According to DFT-HSE06, AlKTe2 (#15) has a V/N of 36 Å³ per atom.
At the r²SCAN+rVV10 level, BaNaP (#189) shows a V/N of 28 Å³ per atom. Experiment gives it a volume of 28.37 Å³/atom (diffraction).
According to DFT-r2SCAN, C2HgN2O2 (#64) has a V/N of 16 Å³ per atom.
At the DFT-r2SCAN level, Ni3V3S8 (Cm) shows a V/N of 16 Å³ per atom.
At the DFT-r2SCAN level, AcNi2Sn2 (#11) shows a V/N of 21 Å³ per atom.
According to DFT-r2SCAN, MnPdP (P-62m) has a V/N of 14 Å³ per atom.
According to vdW-DF-cx, Mg(OH)2·H2O (#1) has a V/N of 8 Å³ per atom.
At the DFT-PBE level, Fe2K3O8Si2 (#81) shows a V/N of 16 Å³ per atom.
At the DFT-r2SCAN level, Cd3AsI3 (Cm) shows a V/N of 38 Å³ per atom.
At the r²SCAN+rVV10 level, CoHf3N (#63) shows a V/N of 15 Å³ per atom.
According to r²SCAN+U, AgCrF5 (#15) has a V/N of 13 Å³ per atom.
According to r²SCAN+rVV10, AuCl6FeRb2 (#139) has a V/N of 26 Å³ per atom.
According to DFT-r2SCAN, N2Na2Ti (#129) has a V/N of 12 Å³ per atom.
According to r²SCAN+U+rVV10, FeKO2 (#122) has a V/N of 15 Å³ per atom. Experimentally, FeKO2 (Pbca) has a volume of 15.55 Å³/atom (diffraction).
At the r²SCAN+rVV10 level, Br4Nb (#98) (spin polarisation off) shows a V/N of 28 Å³ per atom. In experiments on Br4Nb (C2/m), the volume is 28.93 Å³/atom (298 K, diffraction).
According to DFT-r2SCAN, CdF2MnO (#24) has a V/N of 13 Å³ per atom.
At the r²SCAN+U level, CoF6MnPd (#149) shows a V/N of 13 Å³ per atom.
According to r²SCANh, Fr2GeH6 (Fm-3m) has a V/N of 19 Å³ per atom.
According to r²SCAN+rVV10, Sb2SeS2 (P21) has a V/N of 27 Å³ per atom.
At the DFT-PBEsol level, TlBiO2 (I-4) shows a V/N of 24 Å³ per atom.
According to DFT-r2SCAN, cubic perovskite BaCoO3 has a V/N of 12 Å³ per atom. Measurements on BaCoO3 (P-6m2) find a volume of 13.11 Å³/atom (diffraction).
At the DFT-r2SCAN level, FeCr3S6 (P31m) shows a V/N of 18 Å³ per atom.
According to DFT-r2SCAN, CsCuSe2Zn (#87) has a V/N of 27 Å³ per atom.
At the DFT-r2SCAN level, Pu3Si (#221) shows a V/N of 24 Å³ per atom.